r²SCAN+D3(BJ)-ATM gives Ti5MoAu2 in P-4m2 a calculated band gap of 0.00 eV. PBEsol+DMFT predicts that NbVN2 in Pmm2 ((1+1) SL) has a calculated band gap of 0.00 eV. r2SCAN gives ordered GeZr0.5Ti0.5O4 in Imm2 a calculated band gap of 2.10 eV. r2SCAN gives In5AlP6 in P3m1 a calculated band gap of 1.36 eV. HISS gives L12 Pt3Ni in Pm-3m a calculated band gap of 0.00 eV. OFR2 predicts that bcc Au has a calculated band gap of 0.00 eV. Experimentally, Au (Fm-3m) has a band gap of 0 eV (a metal, no gap). r²SCAN+SOC predicts that Ba3NAs in P63/mmc has a calculated band gap of 1.08 eV. HSE06 gives LiRhIn2 in Fm-3m a calculated band gap of 0.00 eV. HSE06 gives Cs4TlI4Cl in I4 a calculated band gap of 4.62 eV. LDA (VWN) predicts that infinite-layer LaNiO2 (-3% biaxial strain in (100), no Poisson relaxation) has a calculated band gap of 0.00 eV. M08-HX predicts that rhombohedral Al4C3 in R-3m (shear strain of +3.38% between the [1-100] and [0001] directions) has a calculated band gap of 4.51 eV. When unstrained Al4C3 (R-3m) is measured, the band gap is 2.3 eV (single crystal, optical absorption). HISS gives TiMoGeC3 in P3m1 ((0001) plane strained biaxially by -1.6%) a calculated band gap of 0.00 eV. HSE06 predicts that Ag2PbCdCl6 in R3 has a calculated band gap of 4.12 eV. r2SCAN gives Sr3CaTa2O9 in P-3m1 a calculated band gap of 3.91 eV. r²SCANh predicts that Ag4S3O3 in P1 ((100) plane strained biaxially by -1%) (remark: doubtful) has a calculated band gap of 0.84 eV. SG4 gives Sr2AgMg in P4/mmm a calculated band gap of 0.00 eV. HSE06 predicts that MgZnO2 in P4/mmm (-1.5% uniaxial strain along [110]) has a calculated band gap of 3.37 eV. In the lab, Mg0.5Zn0.5O (alloy) shows a band gap of 4.5 eV (film). HSE06 gives In7PAs6 in R3m a calculated band gap of 0.47 eV. CAM-B3LYP gives PtZnF4 in I-4 (on the lattice of PdZnF4) (remark: doubtful: it relaxed to a cell whose proportions differ from the given one's by over 8%) a calculated band gap of 6.84 eV. r2SCAN gives BeAg2SnSe4 in I-4 a calculated band gap of 0.87 eV. PBEsol+U predicts that 2H-YCuO2 in P63/mmc (+1.6% uniaxial strain along [0001], other dimensions held) has a calculated band gap of 3.06 eV. When unstrained YCuO2 (phase not stated) is measured, the optical gap is 3.5 eV. r²SCAN+SOC predicts that AuPbAs in P3m1 has a calculated band gap of 0.00 eV. HSE06 predicts that ZnMoN2 in P6_3/mmc ((0001) plane strained biaxially by +1%) has a calculated band gap of 0.98 eV. r²SCAN+rVV10 gives CsMgBi in P4/nmm a calculated band gap of 0.95 eV. AK13 predicts that TlHSe in Pm has a calculated band gap of 1.98 eV. HSE06+D3(BJ) predicts that ordered W0.5Mo0.5S1.75Se0.25 in P3m1 has a calculated band gap of 1.08 eV. HSE06 gives CaLaAsTe in R3m (constrained to the CaLaAsSe lattice) a calculated band gap of 1.01 eV. PBEsol predicts that ordered Sc3Al0.5Ga0.5Si2 in C2/m ((001) plane strained biaxially by +1.6%) has a calculated band gap of 0.00 eV. HSE06 gives PbSn2Te3 in P-3m1 a calculated band gap of 0.42 eV. HSE06 predicts that KAgSe in P6_3/mmc has a calculated band gap of 1.03 eV. HSE06 gives GePb2Te3 in P-3m1 a calculated band gap of 0.99 eV. LDA (VWN) gives δ-Cr a calculated band gap of 0.00 eV. When Cr (Im-3m) is measured, the band gap is 0 eV (a metal, no gap).